| Formula | Space group | Functional | Result | observed |
|---|---|---|---|---|
| TiMoN (titanium molybdenum nitride) | P3m1, #156 | TPSS | near-Fermi-level density of states (DOS, window half-width ≈ 0.2 eV) 0.422 states/eV per atom; mean Fermi velocity ⟨v_F⟩ 4.856 10⁵ m/s | - |
| Ni-Fe compound NiFe | R-3m, #166 | vdW-DF2 | near-Fermi-level density of states (DOS, window half-width ≈ 0.2 eV) 1.045 states/eV per atom; mean Fermi velocity ⟨v_F⟩ 3.196 10⁵ m/s; spin polarization near E_F -69.93 %; highest spin moment of any atom 2.736 μB | NiFe (alloy, Fm-3m): ordered moment 2.6 μB (for Fe, neutron diffuse scattering) |
| Ni5Hg4Ga | P4/m | r²SCAN | near-Fermi-level density of states (DOS, window half-width ≈ 0.2 eV) 0.554 states/eV per atom | - |
| CdZnSi (cadmium zinc silicide) | P-6m2, #187 | SCAN | near-Fermi-level density of states (DOS, window half-width ≈ 0.2 eV) 0.367 states/eV per atom | - |